lithium magnesium nitride (LiMgN) (Pnma, no. 62), neutral vacancy on the Mg sublattice, 24-atom cell, from the pure elements by PBEsol+D3(BJ) (remark: doubtful: it includes the strain energy of another functional's geometry) → E_f 4.36 eV
(10-10) AgCo surface (R-3m, no. 166), 4.7 Å film by LDA (remark: doubtful: it includes the strain energy of another functional's geometry) → surface energy per unit area 1.64 J m-2
AlCuTa2 (Pmmm, no. 47) by PBEsol → heat of formation -0.07 eV/atom
(11-20) WC-type molybdenum phosphide surface, 9.6 Å film by vdW-DF-C09 → workfunction 4.61 eV
Ti2Zr (P6/mmm, no. 191), neutral vacancy on the Ti sublattice, 36-atom cell, Zr-rich by PBEsol → E_f 1.76 eV
(100) Ga3In2As5 surface (C2, no. 5), 4.6 Å film by PBEsol → mean nearest-neighbor separation 2.580 angstrom, extent of the slab's atomic coordinates along the surface normal 3.581 angstrom, minimum interatomic distance 2.493 angstrom
Pt2Se3Te (P3m1, no. 156), 2D sheet, 1 layer by PBE (remark: doubtful) → ionization potential 4.91 eV
δ-Ni3Nb by MACE-MPA-0 (machine-learned potential) → heat of formation -0.30 eV/atom [observed: formation enthalpy = -130 kJ/mol, or -0.33 eV per atom (give or take 0.049, by calorimetry)]
dicobalt boride (Co2B) (I4/mcm, no. 140) by MS2 → DOS within ~0.4 eV of EF 0.560 states/eV per atom, DOS spin polarization near EF -39.48 %, maximum site-projected spin moment 1.352 μ_B [observed: ordered moment = 0.76 μB (tetragonal I4/mcm, for Co, magnetization)]
Co (Fm-3m) by PBE → magnetic moment 1.66 Bohr magnetons per atom [observed: saturation moment per atom = 1.7 μB (close-packed cubic)]
wurtzite CdS (P63mc), Ga substituting for Cd, 1 in 18 by BLYP (remark: doubtful: it includes the strain energy of another functional's geometry) → substitutional energy 0.88 eV
InScYN3 (P3m1, no. 156), substitutional Hf impurity at the Y site, 1 in 4 by PBE → cell parameter a 3.328 angstrom, cell parameter along the c axis 8.028 angstrom, average nearest-neighbor distance at the 6-coordinate dopant site 2.271 angstrom, ΔV/V (per-atom volumes) -1.889 %